Calculated properties

- CdSn2S2Se in No. 156: PBEsol bulk modulus B0 65 GPa
- NbO (niobium(II) oxide) in No. 166: PBEsol bulk modulus B0 275 GPa
- LuLiS2 in No. 141: PET-MAD-S 1.6+D3(BJ) (machine-learned potential) bulk modulus B0 61 GPa
- ordered CuIn0.5Ga0.5W2O8 in No. 5: MACE-MPA-0 (machine-learned potential) bulk modulus B0 121 GPa
- Be4MgSe4Te in Imm2: PET-OMat-S (machine-learned potential) bulk modulus B0 62 GPa
- Zn2AsN3 in No. 36: PET-OMAD-S (machine-learned potential) bulk modulus B0 159 GPa
- ordered Sn0.5Si2Ge1.5C in No. 44: PET-MAD-S 1.6 (machine-learned potential) bulk modulus B0 106 GPa
- AuRhCa2N in No. 123: PET-OMat-S (machine-learned potential) bulk modulus B0 80 GPa
- V2TiCaO8 in No. 119: PBEsol bulk modulus B0 146 GPa
- In2ScNaCl6 in No. 146: PET-MAD-S 1.6 (machine-learned potential) bulk modulus B0 17 GPa
- InPO4 (indium orthophosphate) in No. 82: SevenNet-0+D3(BJ) (machine-learned potential) bulk modulus B0 18 GPa [measured: InPO4 (Cmcm): bulk modulus 97 GPa (powder, synchrotron XRD in a diamond anvil cell)]
- SbTe5 in No. 10: LDA bulk modulus B0 47 GPa